formula & space group & method & result & experimental value \\
\hline
LiInSi2O6 pyroxene & - & DFT-r2SCAN & calculated minimum direct band gap 4.72 eV & - \\
Li2ZrSiO5 & P-1 & DFT-HSE06 & calculated minimum direct band gap 6.25 eV & - \\
SiO2 & R32 & DFT-r2SCAN & calculated minimum direct band gap 6.73 eV & SiO2 (P42/mnm): optical gap = 8.75 eV (single crystal, 290 K, optical absorption threshold) \\
half-Heusler LuPtSb & - & DFT-HSE06 & calculated minimum direct band gap 0.42 eV; calculated density 11.93 g/cm^3 & - \\
Li2HgCl4 & I-4 & DFT-HSE06 & calculated minimum direct band gap 4.34 eV & - \\
ZnFe2O4 & R3m & DFT-PBE & calculated minimum direct band gap 0.12 eV & ZnFe2O4 (spinel, Fd-3m): smallest direct gap = 2.33 eV (ceramic, optical, partially inverted spinel, diffuse reflectance) \\
PdTeBr6 & C2/c & DFT-HSE06 & calculated minimum direct band gap 2.09 eV & - \\
Rb2CdSi4S10 & I-4 & DFT-HSE06 & calculated minimum direct band gap 4.43 eV & - \\
ilmenite-type NaNbO3 & R-3 & DFT-HSE06 & calculated minimum direct band gap 5.66 eV & NaNbO3 (Pbcm): smallest direct gap = 4.45 eV (295 K, spectroscopic ellipsometry) \\
LiLaTiO4 & I4mm & DFT-HSE06 & calculated minimum direct band gap 4.14 eV; calculated density 4.87 g/cm^3; formation energy ΔE_cp relative to the most competing phases 118 meV per atom & - \\
PbCdSe2 & Pnma & r2SCAN+rVV10 & calculated minimum direct band gap 2.07 eV & - \\
NaBiO2 & Fdd2 & DFT-HSE06 & calculated minimum direct band gap 2.48 eV & - \\
PbPtBr6 & R-3 & DFT-HSE06 & calculated minimum direct band gap 2.01 eV & - \\
Li2Th3Sb2O4 & R-3m & DFT-r2SCAN & calculated minimum direct band gap 0.73 eV & - \\
Mn2FeCl6 & P-31m & r2SCAN+U & calculated minimum direct band gap 3.06 eV & - \\
Cu2Cd3O4Cl2 & I4/mmm & DFT-r2SCAN & calculated minimum direct band gap 1.08 eV & - \\